DFT results

Li2Cr2PaO7 (No. 8) | r²SCAN+U | net spin moment: 0.42 μ_B/atom
Mg2InVN4 (No. 31) | DFT (r2SCAN) | incompressibility: 143 GPa
Fe2NiCuN (No. 123) | DFT (r2SCAN) | electric field gradient Vzz at Fe: -9.12 ×10²¹ V/m² | EFG asymmetry (Fe): 0.33 | electric field gradient Vzz at Ni: -0.50 ×10²¹ V/m² | EFG asymmetry (Ni): 0.46 | magnitude of e²qQ/h at the Ni site: 1.98 MHz | highest zero-field quadrupole resonance frequency of the Ni nuclei: 1.02 MHz
YRu2Zn20 (Fd-3m) | DFT (r2SCAN) | average volume per atom: 15.1 A^3/atom
C13H10BrN3O3 (P-1) | r²SCAN+rVV10 | average volume per atom: 9.8 A^3/atom
ScTaGe (No. 129) | DFT (r2SCAN) | density of states at the Fermi energy: 0.45 per eV per atom
HfCoRhGa (No. 216) | DFT (r2SCAN) | d ln μ/d ln V of the magnetic moment μ: 1.24 | bulk modulus B: 184 GPa
KDy2Cl7 (No. 14) | r²SCAN+rVV10 | average volume per atom: 26.6 A^3/atom; vs observed: volume 27.66 Å³/atom (diffraction)